Relaxed structures from a DFT study of Ce on C's site in Si2CN4 (Aea2)

They can include metastable forms and reference structures, such as a clean host or a free molecule. Learned potentials proposed many of the starting structures, and made any amorphous part.

A periodic cell (C11CeN48Si24), relaxed in r2SCAN with forces of up to 0.26 eV/Å left:
84
Lattice="10.9346 0 0 5.4673 -6.963 -7.2743 5.4673 6.963 -7.2743" pbc="T T T"
C 16.411 -0.009 -14.329
Ce 10.894 0.036 -12.729
N 19.359 -1.219 -11.974
N 13.354 1.19 -12.03
C 13.721 0.037 -11.923
C 19.062 -0.048 -11.898
N 13.919 -1.144 -11.791
N 18.949 1.151 -11.801
Si 13.156 -4.158 -9.72
Si 7.656 -4.127 -9.694
Si 10.42 -2.858 -9.732
Si 15.866 -2.814 -9.713
Si 11.441 2.848 -9.731
Si 16.929 2.823 -9.702
Si 14.199 4.126 -9.7
Si 8.711 4.165 -9.717
N 10.84 -1.21 -9.555
N 16.173 -1.175 -9.482
C 10.938 -0.007 -9.517
C 16.396 0.007 -9.481
N 11.034 1.197 -9.539
N 16.618 1.189 -9.435
N 11.634 -3.809 -8.964
N 17.101 -3.719 -8.953
N 8.905 -3.155 -8.979
N 14.356 -3.185 -8.963
N 7.506 3.199 -8.962
N 12.957 3.151 -8.981
N 15.696 3.749 -8.954
N 10.227 3.792 -8.964
Si 11.477 -4.164 -7.284
Si 5.948 -4.029 -7.256
Si 8.772 -2.772 -7.304
Si 14.165 -2.802 -7.293
Si 7.685 2.817 -7.292
Si 13.096 2.773 -7.305
Si 10.393 4.148 -7.287
Si 15.902 4.07 -7.253
N 13.505 -1.263 -7.079
N 8.483 -1.134 -7.076
C 13.482 -0.058 -7.102
C 8.376 0.064 -7.101
N 13.423 1.142 -7.07
N 8.307 1.265 -7.072
N 11.044 -5.772 -7.005
N 10.844 5.753 -7.028
N 5.427 -5.513 -6.788
N 5.465 5.556 -6.765
N 7.511 -3.646 -6.555
N 15.716 -2.895 -6.564
N 6.138 2.937 -6.566
N 14.341 3.668 -6.554
N 13.012 -3.868 -6.54
N 10.275 -3.171 -6.542
N 11.587 3.146 -6.541
N 8.855 3.867 -6.546
Si 13.122 -4.162 -4.857
Si 7.641 -4.073 -4.913
Si 10.401 -2.829 -4.858
Si 4.899 -2.75 -4.864
Si 6.027 2.771 -4.871
Si 11.456 2.8 -4.858
Si 14.206 4.061 -4.904
Si 8.748 4.161 -4.863
N 10.757 -1.208 -4.565
C 10.925 -0.015 -4.598
N 11.087 1.18 -4.574
N 5.237 -1.173 -4.39
C 5.472 0.006 -4.449
N 5.707 1.185 -4.413
N 6.123 -3.764 -4.139
N 11.612 -3.808 -4.116
N 3.405 -3.202 -4.116
N 8.886 -3.21 -4.109
N 7.516 3.225 -4.115
N 12.974 3.168 -4.111
N 4.792 3.759 -4.138
N 10.249 3.786 -4.119
N 2.887 -1.171 -2.209
N 8.314 -1.219 -2.182
C 2.72 0.022 -2.196
C 8.205 -0.019 -2.23
N 8.074 1.18 -2.238
N 2.573 1.218 -2.138

A periodic cell (C11CeN48Si24, charge +2), relaxed in r2SCAN with forces of up to 0.17 eV/Å left:
84
Lattice="10.9346 0 0 5.4673 -6.963 -7.2743 5.4673 6.963 -7.2743" pbc="T T T"
C 16.395 0.022 -14.302
N 13.876 -1.223 -11.856
N 18.98 1.228 -11.919
C 13.701 -0.035 -11.798
C 19.102 0.035 -11.842
N 19.216 -1.158 -11.705
N 13.534 1.155 -11.673
Si 7.671 -4.163 -9.693
Si 13.057 -4.048 -9.675
Si 15.887 -2.883 -9.65
Si 8.76 4.053 -9.676
Si 14.247 4.213 -9.689
Si 10.33 -2.734 -9.645
Si 11.524 2.846 -9.64
Si 16.931 2.792 -9.642
N 16.369 -1.262 -9.374
N 10.594 -1.097 -9.352
C 16.41 -0.045 -9.397
C 10.922 0.063 -9.353
N 16.45 1.173 -9.371
N 11.248 1.224 -9.282
N 17.018 -4.087 -8.948
N 11.572 -3.68 -8.915
N 8.815 -3.188 -8.902
N 14.348 -3.188 -8.924
N 7.538 3.102 -8.918
N 13.038 3.309 -8.901
N 10.278 3.811 -8.923
N 15.833 4.023 -8.937
N 16.39 -6.303 -7.345
Si 11.429 -4.103 -7.257
Si 5.925 -4.521 -7.221
Si 8.604 -2.891 -7.215
Si 14.221 -2.814 -7.241
Si 7.651 2.794 -7.22
Si 13.246 2.903 -7.234
Si 10.424 4.152 -7.241
Si 15.947 4.475 -7.198
N 5.513 6.206 -7.206
N 11.124 -5.751 -7.035
N 14.045 -1.13 -7.003
C 13.852 0.068 -7.027
N 13.67 1.269 -6.997
N 10.726 5.794 -6.986
N 8.162 -1.278 -6.895
C 8.01 -0.075 -6.946
N 7.844 1.126 -6.928
N 7.462 -4.023 -6.504
N 12.921 -3.675 -6.492
N 15.697 -3.412 -6.502
N 10.162 -3.2 -6.503
N 11.687 3.205 -6.513
N 6.171 3.378 -6.488
N 8.932 3.702 -6.489
N 14.405 3.992 -6.503
Si 4.968 -2.861 -4.859
Si 11.494 2.853 -4.857
Si 7.667 -4.223 -4.789
Si 13.131 -4.112 -4.839
Si 10.383 -2.883 -4.849
C 10.963 -0.022 -4.796
Si 5.948 2.868 -4.839
Si 8.738 4.108 -4.825
Si 14.191 4.228 -4.801
N 5.335 -1.199 -4.726
C 5.439 0.01 -4.735
N 5.534 1.218 -4.693
N 10.809 -1.214 -4.612
N 11.149 1.161 -4.617
N 11.615 -3.786 -4.051
N 3.437 -3.167 -4.084
N 8.879 -3.173 -4.076
N 7.484 3.173 -4.082
N 12.991 3.177 -4.084
N 10.249 3.724 -4.058
N 6.17 -3.798 -4.049
N 4.757 3.845 -4.046
N 8.678 -1.026 -2.256
N 2.639 1.132 -2.268
C 2.885 -0.05 -2.231
C 8.155 0.087 -2.209
N 2.777 -1.26 -2.132
N 7.82 1.226 -2.114
Ce 11.115 -0.2 -2.033

A periodic cell (C11CeN48Si24, charge +4), relaxed in r2SCAN with forces of up to 0.17 eV/Å left:
84
Lattice="10.9346 0 0 5.4673 -6.963 -7.2743 5.4673 6.963 -7.2743" pbc="T T T"
N 10.781 0.043 -14.254
C 16.429 -0.003 -14.286
C 19.035 0.016 -12.004
N 19.182 1.235 -11.983
N 13.968 -1.228 -11.871
N 19.318 -1.156 -11.942
C 13.668 -0.08 -11.91
Ce 10.742 0.404 -11.857
N 13.14 1.044 -11.884
Si 15.884 -2.868 -9.754
Si 16.967 2.725 -9.772
Si 14.186 4.147 -9.755
Si 7.69 -4.172 -9.722
Si 13.149 -4.16 -9.71
Si 10.391 -2.843 -9.696
Si 11.428 2.926 -9.674
Si 8.681 4.187 -9.716
N 16.367 -1.267 -9.555
N 10.796 -1.136 -9.542
C 16.454 -0.068 -9.52
N 16.549 1.135 -9.44
N 10.98 1.247 -9.418
C 10.911 0.038 -9.265
N 17.085 -3.857 -8.984
N 11.619 -3.778 -8.982
N 14.361 -3.155 -8.995
N 8.868 -3.131 -8.982
N 7.526 3.11 -9
N 12.953 3.209 -8.985
N 15.711 3.7 -9.009
N 10.219 3.878 -8.972
Si 15.768 3.653 -7.362
Si 11.466 -4.153 -7.303
Si 6.016 -4.061 -7.319
Si 8.729 -2.824 -7.288
Si 14.2 -2.781 -7.33
Si 7.7 2.769 -7.325
Si 13.069 2.804 -7.321
Si 10.387 4.178 -7.275
C 13.748 0.036 -7.084
N 13.602 1.235 -7.108
N 11.158 -5.777 -6.999
N 8.286 -1.236 -6.968
N 13.917 -1.153 -7.016
C 8.139 -0.04 -7.006
N 7.99 1.157 -6.986
N 10.783 5.769 -6.928
N 5.605 -5.775 -6.789
N 12.98 -3.735 -6.576
N 10.241 -3.189 -6.562
N 11.584 3.136 -6.564
N 8.867 3.768 -6.56
N 14.321 3.795 -6.558
N 7.52 -3.854 -6.55
N 15.703 -3.199 -6.548
N 6.171 3.18 -6.528
Si 7.641 -4.192 -4.873
Si 13.135 -4.066 -4.915
Si 10.386 -2.863 -4.883
Si 4.918 -2.772 -4.878
Si 11.479 2.724 -4.889
Si 8.772 4.036 -4.88
Si 14.175 4.109 -4.868
Si 5.992 2.805 -4.832
N 5.448 -1.204 -4.594
C 10.965 -0.086 -4.611
C 5.475 0.006 -4.62
N 11.233 1.088 -4.641
N 5.502 1.215 -4.598
N 10.706 -1.261 -4.522
N 11.616 -3.862 -4.162
N 6.057 -3.919 -4.14
N 8.872 -3.296 -4.127
N 3.407 -3.13 -4.128
N 7.5 3.179 -4.116
N 12.986 3.165 -4.127
N 10.254 3.668 -4.132
N 4.805 3.91 -4.146
N 8.415 -1.195 -2.246
C 2.712 0.005 -2.186
C 8.23 -0.003 -2.234
N 2.692 1.21 -2.151
N 8.048 1.186 -2.157
N 2.73 -1.201 -2.143

A periodic cell (C11CeN48Si24, charge +4, atomic moments summing to 1.6 μB), relaxed in r2SCAN with forces of up to 0.17 eV/Å left:
84
Lattice="10.9346 0 0 5.4673 -6.963 -7.2743 5.4673 6.963 -7.2743" pbc="T T T"
C 16.384 0.026 -14.31
N 11.043 0.016 -13.917
N 19.185 -1.225 -11.909
C 19.106 -0.021 -11.915
N 19.023 1.18 -11.874
N 13.831 -1.194 -11.798
C 13.693 0.002 -11.832
N 13.553 1.2 -11.812
Si 7.684 -4.121 -9.696
Si 13.1 -4.066 -9.685
Si 10.382 -2.752 -9.689
Si 15.865 -2.826 -9.702
Si 16.97 2.711 -9.726
Si 11.455 2.834 -9.695
Si 8.735 4.069 -9.702
Si 14.182 4.167 -9.703
N 16.336 -1.233 -9.398
N 10.644 -1.123 -9.403
C 10.916 0.049 -9.403
C 16.388 -0.032 -9.393
N 11.186 1.224 -9.327
N 16.431 1.181 -9.312
N 17.064 -3.878 -8.961
N 15.777 3.836 -8.958
N 11.605 -3.72 -8.944
N 8.879 -3.191 -8.932
N 14.366 -3.189 -8.936
N 7.512 3.124 -8.939
N 12.957 3.29 -8.933
N 10.242 3.823 -8.948
Si 11.458 -4.127 -7.278
Si 6.032 -4.039 -7.259
Si 8.734 -2.82 -7.256
Si 14.183 -2.809 -7.266
Si 7.725 2.77 -7.258
Si 13.052 2.797 -7.289
Si 15.762 3.588 -7.286
Si 10.38 4.184 -7.265
N 5.71 -5.9 -7.154
C 13.698 0.012 -7.075
N 13.553 1.213 -7.083
N 11.059 -5.741 -7.033
N 13.868 -1.176 -7.002
C 8.177 -0.035 -6.992
N 8.069 1.166 -6.957
N 10.77 5.792 -7.001
N 8.279 -1.234 -6.946
N 7.534 -3.845 -6.515
N 12.976 -3.782 -6.529
N 15.698 -3.223 -6.507
N 10.253 -3.146 -6.517
N 6.181 3.129 -6.483
N 11.575 3.165 -6.52
N 14.315 3.749 -6.516
N 8.863 3.815 -6.522
Si 13.151 -4.175 -4.869
Si 10.408 -2.875 -4.851
Si 11.457 2.844 -4.851
Si 7.672 -4.166 -4.816
Si 4.935 -2.819 -4.826
Si 5.983 2.805 -4.766
Si 14.187 4.147 -4.82
Si 8.721 4.159 -4.839
C 10.956 -0.033 -4.708
N 5.309 -1.196 -4.579
C 5.43 0.003 -4.593
N 11.084 1.157 -4.589
N 10.866 -1.233 -4.46
N 5.534 1.205 -4.534
N 6.149 -3.799 -4.098
N 11.624 -3.837 -4.099
N 3.408 -3.181 -4.1
N 8.882 -3.141 -4.087
N 12.983 3.126 -4.098
N 7.516 3.164 -4.09
N 4.776 3.833 -4.094
N 10.236 3.762 -4.09
C 2.84 -0.022 -2.188
C 8.221 0.046 -2.16
N 2.723 -1.242 -2.145
N 8.746 -1.081 -2.115
N 2.52 1.143 -2.132
N 7.927 1.196 -2.128
Ce 11.155 -0.435 -1.993

A periodic cell (C11CeN48Si24, charge -2), relaxed in r2SCAN with forces of up to 0.27 eV/Å left:
84
Lattice="10.9346 0 0 5.4673 -6.963 -7.2743 5.4673 6.963 -7.2743" pbc="T T T"
C 16.442 0.037 -14.294
N 19.044 1.195 -11.972
N 13.819 -1.156 -11.883
C 13.71 0.046 -11.875
N 13.618 1.249 -11.793
C 19.123 0.004 -11.674
N 19.241 -1.174 -11.477
Si 7.752 -4.019 -9.764
Si 13.227 -4.203 -9.684
Si 10.485 -2.789 -9.708
Si 15.929 -2.773 -9.693
Si 11.483 2.858 -9.736
Si 16.978 2.885 -9.672
Si 8.774 4.226 -9.709
C 10.923 0.049 -9.551
N 10.935 1.256 -9.616
Si 14.219 4.227 -9.64
C 16.439 0.056 -9.453
N 10.899 -1.153 -9.436
N 16.165 -1.114 -9.42
N 16.708 1.232 -9.431
N 17.197 -3.668 -8.972
N 13.003 3.138 -8.965
N 10.292 3.859 -8.96
N 11.703 -3.754 -8.939
N 14.421 -3.167 -8.946
N 8.977 -3.119 -8.939
N 7.568 3.25 -8.949
N 15.737 3.779 -8.896
N 12.774 0.869 -7.376
Ce 14.589 -6.712 -7.282
Si 6.033 -4.229 -7.315
Si 11.538 -4.1 -7.274
Si 8.779 -2.809 -7.267
Si 14.295 -2.819 -7.272
Si 13.05 2.563 -7.318
Si 7.724 2.852 -7.279
Si 10.435 4.174 -7.277
N 5.478 -5.784 -7.219
C 13.359 -0.167 -7.173
Si 15.688 3.839 -7.159
C 8.287 0.021 -7.058
N 8.173 1.221 -7.11
N 11.26 -5.753 -6.978
N 8.406 -1.178 -6.968
N 10.737 5.821 -6.989
N 13.916 -1.21 -6.927
N 7.581 -3.806 -6.533
N 13.066 -3.797 -6.518
N 10.309 -3.156 -6.503
N 15.807 -3.123 -6.537
N 6.232 3.163 -6.51
N 11.646 3.227 -6.532
N 8.928 3.824 -6.52
N 14.42 2.914 -6.431
N 15.171 5.233 -6.333
Si 14.383 4.23 -5.054
Si 4.995 -2.782 -4.871
Si 7.737 -4.094 -4.846
Si 13.187 -4.124 -4.825
Si 10.451 -2.744 -4.828
Si 6.079 2.827 -4.823
Si 11.551 2.915 -4.838
Si 8.775 4.179 -4.839
N 10.904 -1.126 -4.635
C 5.545 0.015 -4.571
C 11.007 0.081 -4.616
N 5.744 1.198 -4.553
N 11.145 1.277 -4.56
N 5.311 -1.167 -4.535
N 6.217 -3.729 -4.118
N 11.67 -3.733 -4.082
N 3.479 -3.16 -4.098
N 8.932 -3.086 -4.077
N 7.602 3.174 -4.087
N 13.057 3.306 -4.147
N 4.854 3.761 -4.07
N 10.309 3.88 -4.108
C 8.183 -0.016 -2.66
C 2.791 0.093 -2.254
N 2.677 1.29 -2.259
N 2.916 -1.112 -2.202
N 8.123 1.164 -1.997
N 8.494 -1.11 -1.928

A periodic cell (C11CeN48Si24, charge -2, atomic moments summing to 1.5 μB), relaxed in r2SCAN:
84
Lattice="10.9346 0 0 5.4673 -6.963 -7.2743 5.4673 6.963 -7.2743" pbc="T T T"
C 16.435 0.032 -14.306
N 13.82 -1.142 -11.898
C 13.706 0.059 -11.891
N 19.052 1.182 -11.926
N 13.61 1.26 -11.807
C 19.148 -0.013 -11.616
N 19.276 -1.186 -11.388
Si 7.757 -4.011 -9.763
Si 13.217 -4.188 -9.706
Si 10.489 -2.792 -9.713
Si 15.937 -2.768 -9.692
Si 11.479 2.848 -9.747
Si 16.967 2.897 -9.665
Si 8.776 4.232 -9.716
C 10.926 0.042 -9.57
N 10.921 1.249 -9.643
Si 14.203 4.195 -9.648
N 10.92 -1.16 -9.45
N 16.131 -1.101 -9.415
C 16.414 0.068 -9.443
N 16.685 1.245 -9.416
N 17.209 -3.647 -8.97
N 13 3.106 -8.969
N 7.562 3.267 -8.955
N 10.293 3.85 -8.967
N 11.713 -3.749 -8.936
N 14.433 -3.204 -8.946
N 8.988 -3.115 -8.936
N 15.724 3.801 -8.894
N 12.733 0.845 -7.384
Si 6.065 -4.237 -7.312
Si 11.541 -4.106 -7.272
Si 8.802 -2.783 -7.269
Si 14.295 -2.84 -7.273
Si 13.054 2.533 -7.317
Si 7.716 2.877 -7.285
Si 10.444 4.167 -7.285
N 5.609 -5.795 -7.173
C 13.31 -0.197 -7.183
Ce 14.621 -6.601 -7.128
C 8.305 0.05 -7.071
N 8.167 1.247 -7.115
Si 15.656 3.839 -7.15
N 11.214 -5.749 -6.992
N 8.451 -1.146 -6.977
N 10.754 5.812 -6.998
N 13.852 -1.247 -6.937
N 13.087 -3.854 -6.521
N 7.597 -3.753 -6.534
N 10.335 -3.134 -6.507
N 15.812 -3.122 -6.547
N 6.227 3.192 -6.517
N 11.651 3.218 -6.537
N 8.934 3.832 -6.527
N 14.433 2.848 -6.435
N 15.109 5.208 -6.319
Si 14.377 4.215 -5.044
Si 7.736 -4.084 -4.862
Si 4.993 -2.782 -4.883
Si 13.189 -4.145 -4.811
Si 10.456 -2.748 -4.827
Si 6.083 2.835 -4.838
Si 11.551 2.917 -4.841
Si 8.783 4.199 -4.85
N 10.873 -1.122 -4.603
C 5.558 0.015 -4.592
C 10.997 0.083 -4.604
N 5.807 1.189 -4.577
N 11.133 1.28 -4.558
N 5.31 -1.164 -4.541
N 13.055 3.302 -4.151
N 6.22 -3.718 -4.124
N 11.67 -3.736 -4.079
N 3.48 -3.16 -4.105
N 8.937 -3.097 -4.08
N 7.604 3.198 -4.099
N 4.852 3.734 -4.066
N 10.312 3.889 -4.11
C 8.157 -0.03 -2.589
C 2.807 0.102 -2.262
N 2.689 1.299 -2.27
N 2.941 -1.102 -2.212
N 8.074 1.159 -2.073
N 8.396 -1.148 -1.979

A periodic cell (C11CeN48Si24, charge -4), relaxed in r2SCAN with forces of up to 0.20 eV/Å left:
84
Lattice="10.9346 0 0 5.4673 -6.963 -7.2743 5.4673 6.963 -7.2743" pbc="T T T"
C 16.332 0.082 -14.301
N 19.439 -1.192 -12.131
C 19.196 -0.026 -12.006
N 13.858 -1.128 -11.79
C 13.712 0.075 -11.827
N 18.927 1.135 -11.82
N 13.608 1.281 -11.778
Si 8.588 4.276 -9.753
Si 13.116 -4.278 -9.667
Si 7.654 -4.183 -9.737
Si 15.853 -2.885 -9.681
Si 10.402 -2.808 -9.709
Si 16.948 2.745 -9.696
Si 11.405 2.938 -9.696
Si 14.23 4.281 -9.623
N 16.029 -1.207 -9.455
N 10.671 -1.119 -9.527
C 16.416 -0.067 -9.457
C 10.847 0.081 -9.53
N 11.012 1.279 -9.482
N 16.802 1.073 -9.399
N 10.164 3.921 -8.958
N 11.641 -3.69 -8.912
N 17.139 -3.697 -8.915
N 14.364 -3.296 -8.928
N 8.924 -3.246 -8.927
N 7.505 3.186 -8.93
N 12.918 3.284 -8.945
N 15.675 3.568 -8.924
Si 14.208 -2.874 -7.275
Si 8.778 -2.787 -7.262
N 13.26 1.099 -7.256
Si 7.718 2.801 -7.271
Si 13.053 2.784 -7.308
Si 10.361 4.212 -7.261
Si 6.024 -4.143 -7.211
Si 11.45 -4.067 -7.244
N 8.356 -1.145 -7.162
C 13.49 -0.08 -7.176
Si 15.915 3.918 -7.221
N 13.694 -1.264 -7.078
C 8.388 0.058 -7.14
N 8.427 1.263 -7.096
N 10.945 -5.677 -6.992
N 10.765 5.841 -6.968
N 5.667 -5.687 -6.892
N 5.482 5.405 -6.801
N 12.996 -3.845 -6.508
N 7.562 -3.667 -6.465
N 10.307 -3.022 -6.471
N 15.741 -3.032 -6.53
N 6.174 2.805 -6.526
N 11.566 3.197 -6.52
N 14.366 3.507 -6.5
N 8.837 3.885 -6.502
Si 14.25 4.108 -4.908
Si 13.123 -4.203 -4.832
Si 7.729 -4.036 -4.803
Si 4.908 -2.816 -4.843
Si 6.02 2.747 -4.82
Si 11.486 2.767 -4.814
Si 8.707 4.178 -4.808
Si 10.505 -2.636 -4.744
C 5.38 -0.011 -4.458
N 11.29 1.149 -4.534
N 5.159 -1.193 -4.441
N 5.57 1.173 -4.415
N 11.104 -1.166 -4.317
N 11.595 -3.887 -4.104
N 6.18 -3.705 -4.087
N 3.426 -3.265 -4.101
N 8.923 -3.018 -4.059
C 11.675 -0.009 -4.061
N 7.508 3.182 -4.074
N 12.965 3.35 -4.09
N 4.799 3.748 -4.097
N 10.224 3.749 -4.091
C 12.947 -0.015 -2.961
N 2.423 -1.197 -2.541
N 2.401 1.12 -2.415
N 7.69 1.025 -2.246
N 8.716 -1.082 -1.932
C 8.704 0.256 -1.92
Ce 10.943 -0.203 -1.053

A periodic cell (C11CeN48Si24, charge -4, atomic moments summing to 1.3 μB), relaxed in r2SCAN:
84
Lattice="10.9346 0 0 5.4673 -6.963 -7.2743 5.4673 6.963 -7.2743" pbc="T T T"
C 16.33 0.078 -14.301
N 19.466 -1.18 -12.137
C 19.219 -0.015 -12.009
N 13.841 -1.132 -11.801
C 13.697 0.07 -11.832
N 18.947 1.145 -11.82
N 13.589 1.275 -11.779
Si 7.649 -4.198 -9.738
Si 13.12 -4.232 -9.67
Si 15.858 -2.862 -9.688
Si 10.395 -2.81 -9.706
Si 16.964 2.736 -9.7
Si 11.394 2.938 -9.695
Si 8.567 4.296 -9.742
Si 14.246 4.207 -9.639
N 15.965 -1.182 -9.456
N 10.667 -1.121 -9.517
C 16.394 -0.058 -9.457
C 10.847 0.078 -9.522
N 11.018 1.276 -9.478
N 16.815 1.068 -9.4
N 10.162 3.925 -8.957
N 11.646 -3.692 -8.913
N 17.151 -3.636 -8.913
N 8.927 -3.257 -8.925
N 14.375 -3.303 -8.923
N 7.52 3.151 -8.931
N 12.914 3.285 -8.943
N 15.677 3.541 -8.924
Si 14.207 -2.862 -7.269
Si 8.776 -2.8 -7.263
Si 7.72 2.783 -7.27
Si 13.058 2.795 -7.296
Si 10.361 4.204 -7.26
Si 6.009 -4.124 -7.228
Si 11.449 -4.064 -7.238
N 8.34 -1.161 -7.154
C 13.489 -0.07 -7.176
N 13.283 1.114 -7.244
Si 15.939 3.929 -7.227
N 13.669 -1.26 -7.099
C 8.382 0.042 -7.124
N 8.427 1.247 -7.069
N 10.958 -5.682 -7.008
N 10.762 5.837 -6.964
N 5.576 -5.657 -6.948
N 5.546 5.412 -6.867
N 12.999 -3.843 -6.51
N 7.554 -3.683 -6.471
N 10.304 -3.029 -6.469
N 15.741 -3 -6.525
N 6.172 2.792 -6.519
N 11.568 3.196 -6.515
N 14.376 3.542 -6.511
N 8.838 3.871 -6.504
Si 14.251 4.115 -4.907
Si 13.128 -4.196 -4.829
Si 7.717 -4.044 -4.812
Si 4.902 -2.803 -4.836
Si 6.022 2.748 -4.816
Si 11.487 2.752 -4.801
Si 8.718 4.18 -4.816
Si 10.52 -2.623 -4.741
N 11.268 1.156 -4.481
N 5.172 -1.184 -4.42
C 5.395 -0.003 -4.424
N 5.604 1.179 -4.355
N 11.108 -1.168 -4.313
N 11.595 -3.898 -4.108
N 6.172 -3.705 -4.087
N 3.418 -3.244 -4.098
N 8.921 -3.036 -4.067
N 7.518 3.182 -4.072
N 12.972 3.354 -4.093
N 4.807 3.757 -4.099
N 10.231 3.772 -4.096
C 11.724 -0.012 -4.029
C 12.906 -0.021 -3.007
N 2.354 -1.208 -2.463
N 2.365 1.115 -2.386
N 7.719 1.058 -2.219
N 8.71 -1.124 -1.951
C 8.572 0.142 -2.001
Ce 11.119 -0.179 -1.13

A periodic cell (C11CeN48Si24, charge -3, atomic moments summing to 0.7 μB), relaxed in r2SCAN with forces of up to 0.16 eV/Å left:
84
Lattice="10.9346 0 0 5.4673 -6.963 -7.2743 5.4673 6.963 -7.2743" pbc="T T T"
C 16.329 0.084 -14.303
N 19.452 -1.183 -12.14
C 19.206 -0.019 -12.004
N 13.854 -1.132 -11.796
C 13.711 0.07 -11.828
N 18.938 1.142 -11.815
N 13.603 1.275 -11.777
Si 7.656 -4.18 -9.739
Si 13.118 -4.204 -9.672
Si 15.863 -2.862 -9.688
Si 10.398 -2.803 -9.709
Si 16.965 2.746 -9.701
Si 11.395 2.929 -9.7
Si 8.589 4.279 -9.75
Si 14.239 4.192 -9.636
N 16.008 -1.189 -9.453
N 10.668 -1.12 -9.519
C 16.406 -0.053 -9.455
C 10.848 0.078 -9.521
N 11.017 1.276 -9.472
N 16.796 1.085 -9.397
N 10.171 3.929 -8.962
N 11.646 -3.687 -8.912
N 17.143 -3.676 -8.92
N 8.928 -3.254 -8.928
N 14.378 -3.295 -8.923
N 7.512 3.183 -8.927
N 12.915 3.28 -8.945
N 15.69 3.58 -8.923
Si 14.208 -2.861 -7.267
Si 8.773 -2.795 -7.264
Si 7.727 2.784 -7.27
Si 13.057 2.786 -7.299
Si 10.364 4.212 -7.263
Si 6.014 -4.123 -7.226
Si 11.448 -4.061 -7.237
C 13.494 -0.072 -7.171
N 13.278 1.109 -7.244
Si 15.931 3.906 -7.213
N 13.685 -1.259 -7.08
N 8.33 -1.161 -7.149
C 8.377 0.042 -7.134
N 8.428 1.247 -7.091
N 5.585 -5.668 -6.959
N 10.952 -5.675 -7.013
N 10.766 5.842 -6.969
N 5.513 5.403 -6.825
N 13 -3.845 -6.511
N 7.558 -3.697 -6.476
N 10.304 -3.02 -6.467
N 15.744 -3.02 -6.528
N 6.178 2.796 -6.519
N 11.571 3.2 -6.52
N 14.373 3.532 -6.509
N 8.842 3.876 -6.506
Si 14.253 4.117 -4.908
Si 13.13 -4.198 -4.832
Si 7.719 -4.053 -4.812
Si 4.911 -2.808 -4.841
Si 6.025 2.745 -4.813
Si 11.489 2.769 -4.814
Si 8.72 4.183 -4.818
Si 10.506 -2.634 -4.744
N 11.274 1.153 -4.522
N 5.182 -1.187 -4.439
C 5.408 -0.006 -4.432
N 5.618 1.175 -4.35
N 11.074 -1.16 -4.288
N 11.6 -3.88 -4.108
N 6.175 -3.713 -4.092
N 3.426 -3.247 -4.103
N 8.915 -3.031 -4.063
C 11.662 -0.004 -4.054
N 7.52 3.186 -4.073
N 12.974 3.344 -4.095
N 4.806 3.754 -4.1
N 10.232 3.758 -4.093
C 12.944 -0.012 -2.959
N 2.409 -1.196 -2.526
N 2.385 1.119 -2.398
N 7.736 1.08 -2.227
C 8.516 0.123 -2.001
N 8.7 -1.126 -1.926
Ce 11.008 -0.218 -1.05

A periodic cell (C11CeN48Si24, charge -1, atomic moments summing to 0.7 μB), relaxed in r2SCAN with forces of up to 0.57 eV/Å left:
84
Lattice="10.9346 0 0 5.4673 -6.963 -7.2743 5.4673 6.963 -7.2743" pbc="T T T"
C 16.447 0.029 -14.306
N 19.056 1.2 -11.96
N 13.812 -1.154 -11.889
C 13.703 0.046 -11.881
N 13.607 1.247 -11.799
C 19.126 0.008 -11.645
N 19.257 -1.169 -11.465
Si 7.752 -4.022 -9.768
Si 13.208 -4.134 -9.701
Si 10.474 -2.784 -9.717
Si 15.938 -2.764 -9.699
Si 11.47 2.846 -9.746
Si 16.982 2.886 -9.677
Si 14.216 4.143 -9.662
Si 8.774 4.23 -9.713
C 10.923 0.042 -9.555
N 10.924 1.248 -9.622
C 16.43 0.063 -9.45
N 10.909 -1.16 -9.441
N 16.166 -1.11 -9.415
N 16.688 1.241 -9.43
N 17.196 -3.669 -8.974
N 12.995 3.113 -8.968
N 7.567 3.252 -8.955
N 10.292 3.855 -8.968
N 11.698 -3.751 -8.945
N 14.43 -3.176 -8.946
N 8.973 -3.113 -8.944
N 15.731 3.786 -8.903
N 12.778 0.866 -7.366
Si 6.047 -4.21 -7.318
Si 11.536 -4.105 -7.276
Si 8.788 -2.798 -7.272
Si 14.295 -2.818 -7.27
Si 13.044 2.553 -7.313
Si 7.722 2.856 -7.285
Si 10.439 4.167 -7.284
N 5.509 -5.773 -7.193
C 13.353 -0.174 -7.164
Si 15.69 3.845 -7.163
Ce 14.647 -6.669 -7.131
C 8.284 0.027 -7.06
N 8.158 1.225 -7.106
N 11.253 -5.757 -7.002
N 8.412 -1.171 -6.96
N 10.763 5.81 -6.994
N 13.896 -1.224 -6.917
N 7.585 -3.794 -6.545
N 13.079 -3.825 -6.53
N 10.321 -3.147 -6.511
N 15.81 -3.122 -6.543
N 6.226 3.166 -6.516
N 11.641 3.214 -6.535
N 8.93 3.825 -6.528
N 14.413 2.934 -6.438
N 15.173 5.239 -6.335
Si 14.374 4.222 -5.052
Si 7.728 -4.105 -4.864
Si 4.995 -2.783 -4.876
Si 8.783 4.192 -4.853
Si 13.19 -4.119 -4.825
Si 10.453 -2.75 -4.836
Si 6.078 2.83 -4.832
Si 11.549 2.914 -4.841
N 10.852 -1.123 -4.606
C 5.559 0.014 -4.578
C 10.997 0.079 -4.607
N 11.143 1.275 -4.552
N 5.331 -1.168 -4.54
N 5.799 1.191 -4.541
N 13.054 3.308 -4.15
N 6.214 -3.736 -4.127
N 11.673 -3.732 -4.088
N 3.478 -3.148 -4.106
N 8.931 -3.107 -4.089
N 7.602 3.191 -4.096
N 4.85 3.755 -4.079
N 10.309 3.882 -4.111
C 8.179 -0.015 -2.454
C 2.796 0.096 -2.259
N 2.676 1.292 -2.264
N 2.926 -1.108 -2.206
N 8.108 1.19 -2.06
N 8.445 -1.167 -1.993
